Calculated properties

Within LDA, cubic ordered ZnSe0.75S0.25 (space group #215) is found to have a frequency of the highest optical mode at Γ in the computed cell of 298.7 cm-1 and an energy of mixing ΔE_mix (reference states: ZnS and ZnSe, both in space group F-43m) of 7.452 meV per atom. A sheet of Pb3ICl5 was studied in GGA-PBEsol (remark: doubtful: the cell and its end members may not have kept one structure), where its enthalpy of mixing from the two-dimensional end members PbI2 and PbCl2 of the same structure type equals 2.224 meV per atom. cubic TaBaO3 (space group #221) was studied in GGA-PBEsol, where its density of states within about 0.4 eV of the Fermi energy equals 0.225 states/eV per atom. the AuCu3-type Sn3Y (1 1 1) surface (space group #221) (film 8.1 angstroms in thickness) was studied in r²SCAN, where its surface energy equals 0.44 J/m². A (100) film of Y3Au2 (about 8 Å thick) was studied in r²SCAN, where its theoretical bandgap equals 0.00 eV. AuGaAl (space group R-3m) was studied in PET-MAD-S 1.6 (machine-learned potential), where its Voigt–Reuss–Hill shear modulus equals 27.16 GPa, its Hill Young's modulus E_H equals 74.47 GPa, its single-crystal elastic constant C11 equals 140.8 GPa, its single-crystal elastic constant C12 equals 78.64 GPa, its single-crystal elastic constant C13 equals 69.44 GPa and its single-crystal elastic constant C33 equals 147.6 GPa. the rhombohedral HgCdAsI (11-20) surface (space group #160) (film 4.4 angstroms in thickness) was studied in LDA, where its ⟨d_NN⟩ equals 2.588 Å, its film thickness t from the outermost nuclear positions equals 3.219 Å and its minimum nearest-neighbour distance equals 2.515 Å. Sr_Ac in cubic PbZnAc2 (space group #225) (1 out of 16) was studied in GGA-PBEsol, where its energy of substitution equals -0.10 eV. Within r²SCAN, tetragonal Zn2SO (space group #123) (remark: doubtful: the gap is so narrow that the bands may be inverted) is found to have a harmonic mean of the directional hole effective masses of 0.360 m0. the orthorhombic NiPdSi2 (1 0 0) surface (space group #31) (film 6.8 angstroms in thickness) was studied in GGA-PBE, where its ⟨d_NN⟩ equals 2.303 Å, its film thickness t from the outermost nuclear positions equals 5.019 Å and its minimum nearest-neighbour distance equals 2.229 Å. Within GGA-PBE, the D019 Rh3Mo (0001) surface (film 6.6 angstroms in thickness) is found to have a work function φ of 5.15 eV. cubic TaPb2FeO6 (space group #225) was studied in BLYP, where its cell volume per atom equals 13.7 Å³/atom. Within GGA-PBE, orthorhombic CrSb2 (space group #58) (remark: not the ground state) is found to have a theoretical bandgap of 0.00 eV. As measured, CrSb2 (Pnnm) has a band gap of 0.14 eV (orthorhombic marcasite, electrical resistivity). Neutral Va_Sn (site 2 of 2) in trigonal Sn2Si4C5Ge (space group #156) (36-atom supercell, referenced to the pure elements) was studied in PET-MAD-S 1.6 (machine-learned potential), where its E_f equals 4.70 eV. Within revPBE, the rhombohedral CdSiP2 (11-20) surface (space group #160) (film 5.9 angstroms in thickness) is found to have a density of states within about 0.2 eV of the Fermi energy of 0.474 states/eV per atom. A sheet of hexagonal NbSe2 (space group #194) (3 monolayers) was studied in LDA, where its density of states within about 0.2 eV of the Fermi energy equals 0.903 states/eV per atom. cubic GaP was studied in PET-MAD-S 1.6 (machine-learned potential), where its Voigt–Reuss–Hill shear modulus equals 49.65 GPa, its Hill Young's modulus E_H equals 122.8 GPa, its single-crystal elastic constant C11 equals 122.8 GPa, its single-crystal elastic constant C12 equals 55.46 GPa, its single-crystal elastic constant C44 equals 64.45 GPa and its Poisson's ratio ν_H in the Hill approximation equals 0.237. In the lab, it shows a shear modulus of 56.5 GPa, a Young's modulus of 140 GPa, a C11 of 140.5 GPa (quoted from Yogurtcu et al. 1981), a C12 of 62.5 GPa (cubic, single crystal), a C44 of 70.47 GPa (zincblende, single crystal, 300 K, n-type, 1-8e16 cm-3) and a Poisson's ratio of 0.31 (single crystal). trigonal Al3P2As (space group #156) was studied in GGA-PBEsol, where its length of lattice vector a equals 3.919 Å and its c-axis lattice parameter equals 9.591 Å. tetragonal Al8NiCuMo2 (space group #123) was studied in r²SCAN, where its cell volume per atom equals 17.3 Å³/atom. RbFeCl3 (space group P63/mmc) was studied in HSE, where its theoretical bandgap equals 3.04 eV. tetragonal SnIn3 (space group #139) was studied in r²SCAN, where its density of states within about 0.4 eV of the Fermi energy equals 0.447 states/eV per atom. Within HSE06@PBE, a sheet of ordered Sn0.5Si0.25Ge0.25Se2 is found to have an EA of 5.64 eV. The (0 1 0) facet of scotlandite (PbSO3) (film 8.0 angstroms in thickness) was studied in HSE06@PBE, where its theoretical smallest valence-to-conduction band gap at the same k-point equals 3.756 eV. The (11-20) surface of NbSi3C4 (space group P3m1) (6.3 Å film) was studied in GGA-PBEsol, where its theoretical bandgap equals 0.29 eV.